DFT results

When Cu3Cr (Pm-3m, No. 221) (using the CrIr3 cell parameters) is calculated with BEEF-vdW, the magnetic moment per atom is 1.10 μB per atom.
We ran r2SCAN+D3(BJ) on ReMoS4 (P2_1/m, No. 11) (at 2 GPa) and found that its largest S–ligand distance in the first coordination shell is 2.495 Å and its dilatation ΔV/V is -3.871 %.
We ran PBEsol on GaCuMn2N (P4/mmm, No. 123) (remark: not the ground state) and found that its magnetic moment per atom is 0.68 μB per atom.
When quaternary Heusler CrFeCoGe (F-43m) is calculated with TM, the magnetic moment per atom is 0.75 μB per atom. Experimentally, it has a saturation moment per atom of 0.75 μB (polycrystal, 5 K, M(H) in a PPMS).